compound & space group & functional & theoretical bandgap [eV] & experiment \\
\hline
KI & Pm-3m & HSE06 & 4.31 & KI (Fm-3m): band gap 6.32 eV (from Wannier series limit, n=1 and 2 lines, optical exciton series) \\
AgAlS2 & P3m1 & r²SCANh & 2.94 & AgAlS2 (I-42d): band gap 3.13 eV (single crystal, room-temperature gap) \\